First-principles data

crystal	space group	system	theory	remark	ω_max(Γ) [cm-1]	experimental value
gamma′-trinickel aluminide	-	ε = +2% along [001], all other strain components zero	HSE	without LO-TO splitting	323	-
trigonal TaSiGe	P3₂12	-	GGA-PBEsol	without LO-TO splitting	363	-
cubic Fr₂NaAlF₆	Fm3̄m	-	GGA-PBEsol	without LO-TO splitting	518	-
β1-Cu3Al	Fm-3m	-1% uniaxial strain along [001]	LDA	without LO-TO splitting	301	-
orthorhombic In₂Ga₂P₃Sb	Amm2	-	GGA-PBEsol	without LO-TO splitting	328	-
CdGa4As4Te	R3m	-	PET-OMat-S+D3(BJ) (machine-learned potential)	without LO-TO splitting	260	-
tetragonal TaVSn₂	I4mm	at 2 GPa	PET-OMAD-S (machine-learned potential)	without LO-TO splitting	240	-
cubic TaCu₂In	Fm3̄m	under biaxial strain of +3% in the (110) plane	GGA-PBEsol	without LO-TO splitting	192	-
rhombohedral MgY₂HfO₆	R3̄	-	PET-OMAD-S (machine-learned potential)	without LO-TO splitting	680	-
hexagonal MoAl	P6₃/mmc	-	GGA-PBEsol	without LO-TO splitting	376	-
orthorhombic TaNbGe	Fmmm	uniaxial strain ε = +2% along [001]	HSE	without LO-TO splitting	307	-
monoclinic NbCdBr₄	C2/m	using the NbCdI₄ cell parameters	rVV10	without LO-TO splitting	228	-
YLiGa	P63/mmc	at 4 GPa	HSE	without LO-TO splitting	442	-
tetragonal ScIn₂Al	P4/mmm	-	GGA-PBEsol	without LO-TO splitting	243	-
Ta3C2S	P63/mmc	-	GGA-PBEsol	without LO-TO splitting	662	-
orthorhombic Li₂GeSSe₂	Imm2	-	PET-MAD-S 1.6 (machine-learned potential)	without LO-TO splitting	376	-
tetragonal ZnAl₂SnP₄	I4̄2m	-	GGA-PBEsol	without LO-TO splitting	423	-
cubic Rb₂AgAlBr₆	Fm3̄m	-	r²SCAN	without LO-TO splitting	266	-
cubic TaCo₂Al	Fm3̄m	-	r²SCAN	without LO-TO splitting	325	-
tetragonal CaMgBiH	P4/nmm	-	PET-OMAD-S (machine-learned potential)	without LO-TO splitting	763	-
4H-stannic sulfide	P6₃mc	[11̄00]–[112̄0] shear strain: +0.75%	optB88-vdW	without LO-TO splitting	334	unstrained SnS2 (P-3m1): highest zone-centre phonon = 339 cm⁻¹ (single crystal, room-temperature far-infrared reflectivity)
cubic HfPdCuIn	F4̄3m	under biaxial strain of +1.5% in the (110) plane	HSE03	without LO-TO splitting	160	-
tetragonal Sc₄AlN₅	I4/m	-	GGA-PBEsol	without LO-TO splitting	593	-
thortveitite-type scandium pyrosilicate	-	at 12 GPa	GGA-PBEsol	without LO-TO splitting	1186	-
ZnBiBr	Cmcm	-	r2SCAN+D3(BJ)	without LO-TO splitting	191	-
A15 Nb₃Ir	-	+1% (001) biaxial strain, out-of-plane dimension fixed	r²SCAN	without LO-TO splitting	298	-
monoclinic Sr₂MgAlIn₂	Cm	ε = +2.25% along [010], all other strain components zero	PET-OMAD-S (machine-learned potential)	without LO-TO splitting	222	-
monoclinic CsNaIn₂O₂	Cm	-	HSE	without LO-TO splitting	415	-
ZnIn2SnO6	R3	+1.2% uniaxial strain along [0001]	GGA-PBEsol	without LO-TO splitting	606	-
monoclinic Zn₂GaAl	C2/m	at 16 GPa	HSE	without LO-TO splitting	323	-
tetragonal Sr₂Li₂SiGe	P4mm	-	GGA-PBEsol	without LO-TO splitting	372	-
monoclinic GaAl₂B₂N₅	Cm	[001]–[010] shear strain: +1.8%	PET-MAD-S 1.6 (machine-learned potential)	without LO-TO splitting	1015	-